DFT results

DFT-PBEsol gives Mg2Zr2Pt3 in R-3m a mean atomic volume of 19 Å³ per atom.
rev-vdW-DF2 predicts that MoSnSSe3 in Cm has a mean atomic volume of 24 Å³ per atom.
DFT-PBEsol predicts that B7N3P3As in Imm2 (at 12 gigapascals) has a mean atomic volume of 9 Å³ per atom.
rVV10 gives NbSTe in Cm a mean atomic volume of 24 Å³ per atom.
DFT-PBEsol predicts that Cs5CuAs2 in R-3m has a mean atomic volume of 37 Å³ per atom.
DFT-PBEsol predicts that ordered CdS0.75Te0.25 in C2/c has a mean atomic volume of 22 Å³ per atom.
PET-OMAD-S (machine-learned potential) predicts that ordered Si0.5Ge0.5 in P-3m1 has a mean atomic volume of 21 Å³ per atom.
DFT-r2SCAN gives KNaBeGeCl6 in R3 a mean atomic volume of 28 Å³ per atom.
DFT-PBEsol predicts that Ru2RhAgAl6 in Amm2 has a mean atomic volume of 14 Å³ per atom.
optPBE-vdW gives C12H4I4O2S4 in P-1 (at 1.5 GPa) a mean atomic volume of 16 Å³ per atom. In experiments on C12H4I4O2S4 (P-1) at ambient pressure, the volume is 17.76 Å³/atom (300 K, diffraction).
r2SCAN+D3(BJ) predicts that C14H12N2O4 in P-1 has a mean atomic volume of 9 Å³ per atom. Experimentally, it has a volume of 9.71 Å³/atom (173 K, diffraction).
PET-MAD-S 1.6 (machine-learned potential) predicts that Mg2YSbO6 in R3 has a mean atomic volume of 12 Å³ per atom.
SCAN predicts that CaCdOS in P6_3mc has a mean atomic volume of 19 Å³ per atom.
GFN1-xTB (tight binding) predicts that ordered AlAs0.75Sb0.25 in P-4m2 has a mean atomic volume of 23 Å³ per atom.
PET-OMat-S (machine-learned potential) predicts that ordered Hf0.5Ti2.5C2 in P3m1 (at 12 gigapascals) has a mean atomic volume of 12 Å³ per atom.
DFT-r2SCAN predicts that La3Ru2Ge3 in C2/m (+1% biaxial strain in the (010) plane) has a mean atomic volume of 24 Å³ per atom.
DFT-PBEsol predicts that TaIrCuIn in F-43m has a mean atomic volume of 16 Å³ per atom.
PET-OMAD-S (machine-learned potential) gives Ru4CuAl5 in P4/mmm (-1.5% [100] uniaxial strain) a mean atomic volume of 13 Å³ per atom.
rVV10 gives NbSnPtTe6 in R3 (-2% biaxial strain in the (0001) plane) a mean atomic volume of 30 Å³ per atom.
DFT-PBEsol predicts that Ni3Co4Ga in P4/mmm has a mean atomic volume of 11 Å³ per atom.
DFT-r2SCAN predicts that IrCo2CuGa4 in R-3m has a mean atomic volume of 13 Å³ per atom.
DFT-PBEsol predicts that AuSn2Sb3 in Cm has a mean atomic volume of 33 Å³ per atom.
MACE-MPA-0 (machine-learned potential) gives YNiPb2 in Cmcm a mean atomic volume of 25 Å³ per atom.
DFT-PBEsol gives TaRh2 in Cmmm a mean atomic volume of 15 Å³ per atom.